DFT results

Compound; Symmetry; experiment; Method; Incompressibility [GPa]
Li3Ni2RuO6; Fddd; -; r2SCAN+U; 128
monoclinic Mn₃SiO₈; P2/m; -; r2SCAN+U; 265
HfSb; P213; -; r²SCAN; 117
hexagonal MnGe; P6/mmm; MnGe (cubic B20, P213): bulk modulus = 106 GPa (powder, neutron diffraction under pressure); r²SCAN; 127